First-principles data

Compound; Symmetry; System; Functional; Remark; Result; measured
MnFePd; P3m1; -; SevenNet-0 (machine-learned potential); -; average volume per atom 13 Å³/atom; -
ZnGeO2; #36; -; DFT (PBE); -; average electron effective mass 0.35 m0; -
ReWSTe3; #156; -; rev-vdW-DF2; -; average volume per atom 23 Å³/atom; -
ordered Ta0.25Nb0.75N; #12; -; LAK; doubtful: it includes the strain energy of another functional's geometry; formation energy -1.0 eV atom⁻¹; -
KSrCO3F; P-6m2; on the lattice of KCaCO3F; HSE06@PBE; -; calculated minimum direct band gap 6.331 eV; unstrained KSrCO3F (P-6m2): optical gap 6.36 eV (single crystal, UV transmission cut-off wavelength)
IrSb3; Im-3; -1.6% uniaxial strain along [111]; HSE06 hybrid DFT; -; calculated bandgap energy 0.7 eV; -
zinc-blende GaP; F-43m; -2% uniaxial strain along [110]; PET-OMat-S (machine-learned potential); -; average volume per atom 21 Å³/atom; unstrained GaP (F-43m): volume 20.24 Å³/atom (diffraction)
Ag6CTe; #187; -; DFT (PBE); -; "lattice parameter a 4.657 Å; lattice parameter c 8.405 Å; calculated density 8.276 g/cm^3; avg. NN distance r_NN 2.487 Å"; -